Calculated properties

HSE06 predicts that tetragonal MgAl6SiAs8 (P-42m, no. 111) has a calculated band gap including spin-orbit coupling of 1.94 eV. r2SCAN gives bismite (Bi2O3) a calculated VBM–CBM gap of 2.77 eV. As measured, Bi2O3 (P21/c) has a band gap of 2.8 eV (approximate). r2SCAN predicts that tetragonal Sc2CrO6 (I-42m, no. 121) has a B0 of 161 GPa. r2SCAN+rVV10 predicts that rhombohedral La5Ga12 (R-3m, no. 166) has a magnetization M of 0.00 μB per atom. PBEsol gives OsAs2Se (P21/c) a B0 of 133 GPa. r2SCAN predicts that the O interstitial in cubic Hf2ReRh (Fm-3m, no. 225) has an O binding energy (one added atom) of 2.16 eV, a V(host + one O atom) − V(host) of 7.4 Å³ and a change in total cell magnetisation on addition of one oxygen atom of 0.00 μB. r2SCAN+U predicts that orthorhombic Li2Fe2Mo3O12 (Pbcn, no. 60) has a magnetization M of 0.00 μB per atom. G0W0 from r2SCAN predicts that face-centered cubic Rh (start: r²SCAN) has a G0W0 quasiparticle lifetime of electrons 2 eV above the Fermi level of 3.4 fs, a G₀W₀ IMFP for 2 eV electrons of 4.8 nm, a G0W0 hole lifetime at 2 eV of 2.9 fs, an inelastic mean free path (IMFP) of 2 eV holes from G₀W₀ of 1.7 nm and a G₀W₀ IMFP for 5 eV electrons of 2.4 nm. r2SCAN gives GaZr2AsTeS (P-4m2) an E_form of -1.18 eV per atom. r2SCAN predicts that tetragonal Ca4GdO4N (I4/m, no. 87) has a shear modulus of elasticity of 85 GPa and an elastic modulus (E) of 207 GPa. the study of adsorption in HSE06+D4 (starting from r2SCAN+rVV10's structures) predicts that the (10-1) surface of AgBi2O2(PO4) (P21) (slab: large) has an adsorption energy E_ads of CO calculated using HSE06 with the D4 dispersion correction of -0.84 eV. r2SCAN+U gives infinite-layer CaCuO2 a B0 of 136 GPa. In experiments on CaCuO2 (P4/mmm), the bulk modulus is 96 GPa.